Simulation summary

Crystal & Symmetry & Method & Calculated band gap [eV] & measured \\
\hline
triclinic C$_{22}$H$_{32}$N$_{2}$O$_{11}$ & P1, #1 & DFT-HSE06 & 5.5 & - \\
orthorhombic PuCe$_{2}$N$_{4}$ & Pbam, #55 & DFT-HSE06 & 1.1 & - \\
monoclinic PdSeO$_{3}$ & P2$_{1}$/m, #11 & DFT-HSE06 & 2.8 & PdSeO3 (P21/m): optical gap 2.71 eV (nanostructure, 2 layers, UV-vis absorption) \\
trigonal ScCa$_{2}$S$_{3}$ & P$\bar{3}$m1, #164 & DFT-r2SCAN & 0.0 & - \\